Calculated properties

Calculations on K2NbO6Ta (P4/mmm) (strained +3% in shear between [110] and [001]) with PBEsol yield an energy relative to the unstrained cell of 3.438 meV/atom and a shear stress of 2.903 GPa.
Calculations on Al5P3Sb2 (R3m) with PET-MAD-S 1.6+D3(BJ) (machine-learned potential) yield a bulk modulus of 68 GPa.
With PBE, we obtain for 14H-carborundum (under biaxial strain of -0.75% in the (10-10) plane) a mean electron mass of 0.46 electron masses. Measurements on unstrained SiC (alpha, wurtzite, P63mc) find an electron mass of 0.6 m_e (300 K).
With PBE, we obtain for antifluorite dilithium telluride (Fm-3m) a hole mass (harmonic mean over directions) of 0.471 m_e.
Calculations on MoSi6W2 (C222) (+2.4% equibiaxial strain in (001), other strain components zero) with PET-MAD-S 1.6 (machine-learned potential) yield an energy relative to the unstrained cell of 21.16 meV/atom and a mean in-plane stress, positive in tension of 10.00 GPa.
Calculations on CaO6SrTi2 (P4/mmm) with LDA yield an energy of formation of -3.5 eV per atom.
Calculations on cubic scandium mononitride with r²SCAN+SOC yield a volume of 11 Å³ per atom. In the lab, it shows a volume of 10.94 Å³/atom (diffraction).
With PET-OMat-S+D3(BJ) (machine-learned potential), we obtain for HfPtSe4 (P2/m) (-3% biaxial strain in the (100) plane) a volume of 22 Å³ per atom.
With LDA, we obtain for wurtzite germanium carbide (P6_3mc) a theoretical band gap of 2.3 eV.
Calculations on galena (lead sulphide) (strained +3.6% in shear between [001] and [110]) with PBE (remark: without LO-TO splitting) yield a top optical phonon of 57 cm⁻¹. As measured, unstrained PbS (Fm-3m) has a highest zone-centre phonon of 65.04 cm⁻¹ (300 K, zone-centre TO phonon).
Calculations on hafnium mononitride (P6_3/mmc) with PBE yield a density of 13.60 g/cm³, a mean distance to the nearest neighbour of 2.275 Å, a lattice constant a of 3.155 Å, a lattice constant c of 5.452 Å and a shortest distance from Hf to another atom of 2.275 Å. In experiments on HfN (cubic, Fm-3m), the density is 13.9 g/cm³.
Calculations on AlAs2B (I2_12_12_1) (under uniaxial strain of -3% in the [001] direction, other dimensions fixed) with r²SCAN yield a mean electron mass of 0.35 electron masses.
With PBEsol, we obtain for yttrium orthotantalate (P2_1) (under biaxial strain of +0.8% in the (001) plane) a volume of 12 Å³ per atom. Experimentally, unstrained YTaO4 (P2/c) has a volume of 12.25 Å³/atom (diffraction).
Calculations on Ni2In-type dicobalt germanide (P = 4.5 GPa) with PBEsol yield a density of states within about 0.2 eV of the Fermi level of 1.027 states/eV per atom.
Calculations on Ga5InN8Sc2 (P-42m) (uniaxially strained by +2% along [001]) with PBEsol yield an energy relative to the unstrained cell of 1.921 meV/atom and a uniaxial stress, positive in tension of 2.572 GPa.
Calculations on AlGaInN3 (P3m1) (uniaxially strained by +1.2% along [11-20]) with PBEsol yield a mean electron mass of 0.15 electron masses.
With rigid-ion Morse (force field), we obtain for Ba2O6SnZr (P4/mmm) (under biaxial strain of -2.4% in the (110) plane) a volume of 14 Å³ per atom.
Calculations on AuInNi2Sb (P3m1) with WC yield a volume of 17 Å³ per atom.
With LAK, we obtain for CuGeSSe (Pm) (remark: doubtful: it includes the strain energy of another functional's geometry) an energy of formation of -0.1 eV per atom.
Calculations on CsGaOS (Pmm2) with PW91 (remark: doubtful: the gap is so narrow that the bands may be crossed or inverted) yield a theoretical band gap of 0.1 eV.
With PBE, we obtain for Sc2InHf2N5 (R-3m) (+2% uniaxial strain along [11-20], other dimensions held) a theoretical band gap of 0.5 eV.
Calculations on AsGa2InP2 (P3m1) (P = 2 GPa) with HSE06 yield a theoretical smallest direct gap of 1.220 eV.
Calculations on Al3AuLa (I4mm) with PET-OMat-S (machine-learned potential) yield an energy of formation of -0.7 eV per atom.
Calculations on Mo6W (Fmmm) (under biaxial strain of +1.5% in the (001) plane) with PBE yield a density of states within about 0.2 eV of the Fermi level of 0.562 states/eV per atom.